{"compound": "SrK₄As₂", "space_group": "R-3m", "method": "r²SCAN+rVV10", "heat of formation [eV atom⁻¹]": -0.5}
{"compound": "FeNiBaF₇", "space_group": "Imma", "method": "GGA-PBE", "calculated minimum direct band gap [eV]": 1.14}
{"compound": "MgKP", "space_group": "P4/nmm", "method": "r²SCAN", "ε_∞ (r2SCAN)": 5.34}
{"compound": "MgGe₂Se₃", "space_group": "P-3m1", "method": "DD-RSH-CAM with spin-orbit coupling", "calculated smallest vertical gap relative to the band gap E_g, both from DD-RSH-CAM [eV]": 0.00}
{"compound": "Co₂LaAs₂", "space_group": "I4/mmm", "method": "DFT-LDA", "maximum on-site magnetic moment [Bohr magnetons]": 0.67, "saturation magnetization [T]": 0.21, "magnitude of the spin polarisation P at the Fermi energy [%]": 11, "E(lowest non-FM order) − E(FM) [meV per magnetic atom]": 7, "experiment": "net moment = 0.176 μB/atom (with 1.98 Co atoms per formula unit, at 10 K, from the magnetisation in a field, on a polycrystal)"}
{"compound": "CrMnTe₂I", "space_group": "Pnma", "method": "r²SCAN+rVV10", "heat of formation [eV atom⁻¹]": -0.6}
{"compound": "Hg₂AgO₂F", "space_group": "C2/m", "method": "r²SCAN+rVV10", "heat of formation [eV atom⁻¹]": -0.6}
{"compound": "hafnium oxydifluoride", "space_group": "I4₁22", "method": "r²SCAN+rVV10", "magnetization M [Bohr magnetons per atom]": 0.0}
{"compound": "PdPbF₆", "space_group": "R-3m", "method": "r²SCAN", "heat of formation [eV atom⁻¹]": -1.9}
{"compound": "Mg5Hg3", "space_group": "P63/mcm", "method": "r²SCAN", "ρ [g cm⁻³]": 6.97, "energy relative to competing phases [meV per atom]": -3, "energy of cohesion [eV atom⁻¹]": 1.47, "density of states at the Fermi level [per eV per atom]": 0.26}
{"compound": "Zr₃RbI₆", "space_group": "P-1", "method": "r²SCAN+D3", "heat of formation [eV atom⁻¹]": -1.1}
{"compound": "MnCaP₂", "space_group": "P2₁/m", "method": "r²SCAN", "heat of formation [eV atom⁻¹]": -0.9}
{"compound": "MgBa₃Si₂O₈", "space_group": "P-3m1", "method": "r²SCAN", "heat of formation [eV atom⁻¹]": -3.2}
{"compound": "cobalt(II) chloride", "space_group": "Pnnm", "method": "r²SCAN+rVV10", "cell volume per atom [Å³/atom]": 19, "experiment": "CoCl2 (R-3m): volume = 21.09 Å³/atom (diffraction)"}
{"compound": "Th₃O₄NH", "space_group": "I-4m2", "method": "r²SCAN", "cell volume per atom [Å³/atom]": 15}
{"compound": "TiLaCsO₄", "space_group": "P2₁", "method": "HSE", "heat of formation [eV atom⁻¹]": -3.0}